Q: What does DFT-r2SCAN give for GaCo₃Zr₂ (space group P6₃/mmc, no. 194)?
A: The cell volume per atom is 15 Å^3/atom.

Q: What does DFT-HSE06 give for ordered Mg₀.₈Zn₀.₂Se (space group Cmc2₁, no. 36)?
A: The cell volume per atom is 26 Å^3/atom.

Task: estimate the DFT-r2SCAN result for La₃B₂N₃ (space group P2/m, no. 10).
Answer: cell volume per atom 16 Å^3/atom

Q: What does DFT-r2SCAN give for Nb₆GeC₃ (space group P2₁/m, no. 11)?
A: The cell volume per atom is 14 Å^3/atom.

Q: What does DFT-r2SCAN give for HgCuTeI (space group Pmma, no. 51)?
A: The cell volume per atom is 32 Å^3/atom.

Task: estimate the HSE06+D3 result for chalcopyrite ZnSnAs2 (space group I-42d).
Answer: cell volume per atom 24 Å^3/atom
Measurements on ZnSnAs2 (I-42d) find a volume of 25.04 Å³/atom (diffraction).

Task: estimate the DFT-r2SCAN result for CaMg(AsO4)F (space group C2/c).
Answer: cell volume per atom 12 Å^3/atom
In experiments on it, the volume is 12.11 Å³/atom (diffraction).

Q: What does DFT-r2SCAN give for EuGd2S4 (space group I-42d)?
A: The cell volume per atom is 22 Å^3/atom.